Simulation summary

When cubic PdGaGe (palladium gallium germanide) [F-43m] is calculated with r2SCAN+rVV10, the volume per atom is 17 Å³/atom. When rhombohedral BaPbTi2O6 (barium lead titanium oxide) [R3m] is calculated with r2SCAN meta-GGA, the volume per atom is 13 Å³/atom. We ran r2SCAN+rVV10 on grumiplucite (Bi2HgS4) [C2/m] and found that its volume per atom is 25 Å³/atom. In experiments on it, the volume is 25.32 Å³/atom (diffraction). When Ba5Sb2O2 [P4/mmm] is calculated with r2SCAN meta-GGA, the volume per atom is 34 Å³/atom. When monoclinic PdP4S5 [P2_1/m] is calculated with r2SCAN+rVV10, the volume per atom is 23 Å³/atom. We ran r2SCAN+rVV10 on TlHoS2 [R-3m] and found that its volume per atom is 25 Å³/atom. When tetragonal Ca2ScSi2 (calcium scandium silicide) [P4/mbm] is calculated with r2SCAN meta-GGA, the volume per atom is 24 Å³/atom. We ran r2SCAN+rVV10 on tetragonal Cs3HgBr5 (cesium mercury bromide) [I4/mcm] and found that its volume per atom is 39 Å³/atom. Experimentally, Cs3HgBr5 (Pnma) has a volume of 40.47 Å³/atom (diffraction). When cubic LaYRh6H2 (lanthanum yttrium rhodium hydride) [Fm-3m] is calculated with r2SCAN meta-GGA, the volume per atom is 14 Å³/atom. We ran r2SCAN meta-GGA on monoclinic LiAlF4 (lithium aluminum fluoride) [C2/c] and found that its volume per atom is 12 Å³/atom. When hexagonal intermetallic YTh [P-6m2] is calculated with r2SCAN meta-GGA, the volume per atom is 33 Å³/atom. We ran r2SCAN meta-GGA on rhombohedral intermetallic Li2AgAl2 [R-3m] and found that its volume per atom is 15 Å³/atom. When AgNbO3 [Pm-3m] is calculated with r2SCAN meta-GGA, the volume per atom is 12 Å³/atom. In the lab, AgNbO3 (Pbcm) shows a volume of 12.15 Å³/atom (292 K, diffraction). When monoclinic Sr2HgMoO6 (strontium mercury molybdenum oxide) [P2_1/c] is calculated with r2SCAN meta-GGA, the volume per atom is 14 Å³/atom. When monoclinic Tl4SiS4 [P2_1/c] is calculated with r2SCAN+rVV10, the volume per atom is 27 Å³/atom. When chalcopyrite CuAlSe2 is calculated with r2SCAN meta-GGA, the volume per atom is 22 Å³/atom. As measured, it has a volume of 21.54 Å³/atom (diffraction). We ran HSE06 hybrid DFT on tetragonal Li2Hg2S3 (lithium mercury sulfide) [I-4m2] and found that its volume per atom is 21 Å³/atom. When monoclinic LiZnAuBr4 (lithium zinc gold bromide) [Pc] is calculated with r2SCAN+rVV10, the volume per atom is 28 Å³/atom. We ran r2SCAN meta-GGA on cubic intermetallic CaSn3 [Pm-3m] and found that its volume per atom is 27 Å³/atom. In experiments on it, the volume is 26.49 Å³/atom (diffraction). We ran r2SCAN meta-GGA on CsNaPb2Te3 [R3m] and found that its volume per atom is 38 Å³/atom. We ran r2SCAN+rVV10 on orthorhombic Cs2GaBiH2 (cesium gallium bismuth hydride) [Imm2] and found that its volume per atom is 28 Å³/atom. When tetragonal LaOBr [P4/nmm] is calculated with optB86b-vdW, the volume per atom is 21 Å³/atom. As measured, it has a volume of 21.31 Å³/atom (diffraction). When monoclinic ZrIBr [P2_1/m] is calculated with r2SCAN+rVV10, the volume per atom is 29 Å³/atom. When cubic intermetallic Zr6PtCd [Pm-3] is calculated with r2SCAN meta-GGA, the volume per atom is 21 Å³/atom. We ran r2SCAN+rVV10 on orthorhombic NaScF3 (sodium scandium fluoride) [Cmcm] and found that its volume per atom is 13 Å³/atom. When orthorhombic intermetallic La2RhSn4 [Amm2] is calculated with r2SCAN+rVV10, the volume per atom is 27 Å³/atom. We ran r2SCAN meta-GGA on tetragonal intermetallic Fe2IrZn [P4/mmm] and found that its volume per atom is 13 Å³/atom. When hexagonal Ta6Sn2B (tantalum tin boride) [P-62m] is calculated with r2SCAN meta-GGA, the volume per atom is 18 Å³/atom. When YBi3O4S2 [Pm] is calculated with r2SCAN meta-GGA, the volume per atom is 18 Å³/atom. When Hf2S [P63/mmc] is calculated with r2SCAN meta-GGA, the volume per atom is 19 Å³/atom. When hexagonal TaReSi (tantalum rhenium silicide) [P-62m] is calculated with r2SCAN meta-GGA, the volume per atom is 15 Å³/atom. When orthorhombic KSnF3 (potassium tin fluoride) [Pnma] is calculated with r2SCAN+rVV10, the volume per atom is 18 Å³/atom. As measured, KSnF3 (P-1) has a volume of 19.00 Å³/atom (293 K, diffraction).